Calculated properties

Calculations on HfTaNbN3 (Imm2, #44) (+2.4% uniaxial strain along [001]) with DFT-PBE yield an average volume per atom of 11 Å³/atom.
With PET-OMAD-S (machine-learned potential), we obtain for ordered Mg0.5Cd0.5SnS2 (Cmmm, #65) (at 8 GPa) an average volume per atom of 19 Å³/atom.
With DFT-PBE, we obtain for NaAgGa2S4 (C2/m, #12) (at 1 GPa) an average volume per atom of 19 Å³/atom.
Calculations on InNaO (P4/mmm, #123) with DFT-PBEsol yield an average volume per atom of 17 Å³/atom.
Calculations on B1 strontium telluride with SCAN yield an effective mass of electrons of 0.36 m0.
Calculations on ordered Si1.5Sn0.25Ge0.25C (P1, #1) (+1% biaxial strain in the (001) plane) with DFT-r2SCAN yield an average volume per atom of 14 Å³/atom.
With MACE-MPA-0+D3(BJ) (machine-learned potential), we obtain for ordered Mg0.25Cd0.5Hg0.25Te (Cm, #8) an average volume per atom of 35 Å³/atom.
As measured, SiO2 (P3221) has a volume of 12.56 Å³/atom (diffraction). Calculations on alpha-quartz silica (P3221, #154) with DFT-PBE yield an average volume per atom of 13 Å³/atom.
With DFT-PBEsol, we obtain for YInNi2O6 (R3) (on the lattice of BiInNi2O6) a mean nearest-neighbour (NN) spacing of 1.994 Å and an average distance from the Y site to its 6 nearest neighbors of 2.306 Å.
Calculations on TiPt3Si3Ge (Pm, #6) (-1% uniaxial strain along [010]) with DFT-PBEsol yield a near-Fermi-level density of states (DOS, window half-width ≈ 0.2 eV) of 0.557 states/eV per atom, a strain-induced change in total energy of 0.552 meV/atom and a longitudinal stress in uniaxial tension (+) or compression (−) of -1.060 GPa.
Calculations on BaSrNiAsO6 (P4/nmm) with rSCAN yield a calculated band gap of 0.0 eV.
Calculations on Al4PAs2Sb (Amm2) with DFT-PBEsol yield a hole effective mass mh* harmonically averaged over directions of 0.244 m0 and an energy relative to the ordered Pmm2 structure of 16.10 meV/atom.
Calculations on Mg2Cu3O5 (Imm2) with DFT-PBEsol yield an E_f of -1.3 eV/atom.
Calculations on CsKNiF6 (F-43m, #216) with DFT-PBEsol yield an E_f of -2.2 eV/atom.
With PBE+U, we obtain for Sr2TiSnO6 (P4/mmm, #123) (remark: doubtful) a hole effective mass mh* harmonically averaged over directions of 1.153 m0.
Calculations on SrPbHf2O6 (Fm-3m, #225) (on the lattice of SrCaHf2O6) with PBE0 yield a calculated direct band gap of 5.364 eV.